SOGGA predicts that the (112̄0) face of Au₄BaLa (No. 191) (4.8 Å slab) has a calculated band-gap energy of 0.00 eV.
r²SCAN+D3(BJ)-ATM predicts that a nanosheet of HfPtSe₂Te₂ (No. 8) (3 ML) (remark: doubtful: the gap is so narrow that the bands may be crossed or inverted) has a calculated band-gap energy of 0.09 eV.
PBE0-1/3 predicts that BiCuTe₃ (No. 36) has a calculated band-gap energy of 1.65 eV.
DFT-LDA predicts that I₂OSZr (No. 2) has a calculated band-gap energy of 1.70 eV.
r2SCAN meta-GGA predicts that the (11-20) surface of Y2SSeH2 (P-3m1) (7.5 Å film) has a calculated band-gap energy of 2.38 eV.
sX-LDA gives the (1 1 0) face of CdHg₂Se₂Te (No. 36) (19.8 Å slab) a calculated band-gap energy of 0.89 eV.
DFT (PBEsol) gives Ca₂NP₃SnZr (No. 6) a calculated band-gap energy of 0.00 eV.
DFT (PBEsol) predicts that Ag₂GeHgSTe₃ (No. 1) has a calculated band-gap energy of 0.00 eV.
r2SCAN meta-GGA predicts that the (1 0 0) face of Cu₂HgS₄Si (No. 121) (5.4 Å slab) has a calculated band-gap energy of 1.08 eV.
HSE06 hybrid DFT gives the (110) surface of Ta5Mo3 (P4/mmm) (6.8 Å film) a calculated band-gap energy of 0.00 eV.
HSE06 hybrid DFT predicts that the (0 0 1) face of C₂CrSc₂ (No. 12) (22.0 Å slab) has a calculated band-gap energy of 0.00 eV.
r²SCAN+SOC predicts that the (1 0 0) face of CaHf₂Ir₂ (No. 139) (6.6 Å slab) has a calculated band-gap energy of 0.00 eV.
HSE06 hybrid DFT gives Au₁₂In₆Pd (No. 148) a calculated band-gap energy of 0.00 eV.
HSE06 hybrid DFT predicts that H₂O₅V₂ (No. 12) (remark: doubtful) has a calculated band-gap energy of 2.08 eV. In the lab, H2O5V2 (C2/m) shows an optical gap of 1.2 eV (nanostructure, absorption onset from reflectance).
r2SCAN meta-GGA predicts that C₄N₇PZn₄ (No. 1) has a calculated band-gap energy of 2.97 eV.
HISS predicts that SnZr₂ (No. 62) has a calculated band-gap energy of 0.00 eV.